Task: estimate the r2SCAN meta-GGA result for HgZn2SSe2 [Imm2, orthorhombic].
Answer: volume per atom 23.7 Å³/atom

Task: estimate the rVV10 result for the barium calcium iodide BaCa2I6 [R-3m, rhombohedral].
Answer: volume per atom 43.3 Å³/atom

Task: estimate the r2SCAN+D3(BJ) result for InSbS4 [P2/m] (-1.5% uniaxial strain along [010]).
Answer: volume per atom 22.8 Å³/atom

Q: What does r2SCAN meta-GGA give for intermetallic Sc4Ir3 [R-3m, rhombohedral]?
A: The volume per atom is 18.6 Å³/atom.

Task: estimate the optB88-vdW result for MgRuPdIn [F-43m] (-1.6% biaxial strain in the (111) plane).
Answer: volume per atom 16.2 Å³/atom

Task: estimate the PET-MAD-S 1.6+D3(BJ) (machine-learned potential) result for the strontium aluminum sulfide SrAl2S4 [I422, tetragonal].
Answer: volume per atom 23.1 Å³/atom

Task: estimate the HSE12+SOC result for Ti3Zn6Si2Ge [C2/m, monoclinic].
Answer: volume per atom 14.4 Å³/atom

Q: What does r2SCAN meta-GGA give for intermetallic PdInSn [F-43m, cubic]?
A: The volume per atom is 22.1 Å³/atom.

Q: What does DFT (PBEsol) give for intermetallic BaAgAl6 [P4/mmm, tetragonal]?
A: The volume per atom is 21.1 Å³/atom.

Task: estimate the MACE-MPA-0 (machine-learned potential) result for CuGa5O8 [F-43m].
Answer: volume per atom 10.8 Å³/atom

Task: estimate the DFT (PBEsol) result for La2Ag4ZnIn3 [Amm2].
Answer: volume per atom 22.9 Å³/atom

Q: What does r2SCAN meta-GGA give for Sn4S2SeTe [Cm, monoclinic]?
A: The volume per atom is 28.2 Å³/atom.

Task: estimate the DFT (PBEsol) result for MgCrTeO6 [P312, trigonal].
Answer: volume per atom 10.8 Å³/atom

Q: What does DFT (PBEsol) give for Si3Ge2Sn [I-4m2, tetragonal]?
A: The volume per atom is 23.0 Å³/atom.

Q: What does DFT (PBEsol) give for intermetallic IrPd2Zn [I4/mmm, tetragonal]?
A: The volume per atom is 14.1 Å³/atom.

Task: estimate the r2SCAN meta-GGA result for Sr2Mg3O5 [Immm].
Answer: volume per atom 12.9 Å³/atom

Task: estimate the optB88-vdW result for Au3Zn [Cmmm].
Answer: volume per atom 17.3 Å³/atom
When Au3Zn (Cmce) is measured, the volume is 16.26 Å³/atom (diffraction).

Q: What does DFT (PBEsol) give for Cd3Sc3As3Se2S [Cm, monoclinic] (remark: doubtful: it relaxed to a cell whose proportions differ from the given one's by over 8%)?
A: The volume per atom is 27.2 Å³/atom.

Q: What does MS-PBEl give for rutile-type ZrO2 ((001) in-plane biaxial strain of +1%)?
A: The volume per atom is 13.2 Å³/atom.
In the lab, unstrained ZrO2 (P21/c) shows a volume of 11.74 Å³/atom (diffraction).

Task: estimate the r2SCAN meta-GGA result for Sr2ZnO2Br2 [C2/m, monoclinic] ((100) in-plane biaxial strain of +1%).
Answer: volume per atom 22.3 Å³/atom

Task: estimate the HISS result for Pb5Se4Te [C2/m, monoclinic] (under uniaxial strain of +1.5% in the [001] direction).
Answer: volume per atom 30.2 Å³/atom

Task: estimate the r2SCAN meta-GGA result for LaPdPt4 [Cmmm].
Answer: volume per atom 18.6 Å³/atom

Task: estimate the DFT (PBEsol) result for intermetallic PtIr2Cu3 [P-6m2, hexagonal] ((0001) in-plane biaxial strain of +2.25%).
Answer: volume per atom 13.5 Å³/atom

Q: What does r2SCAN meta-GGA give for intermetallic Hf3AuCu2 [P4/mmm, tetragonal]?
A: The volume per atom is 17.5 Å³/atom.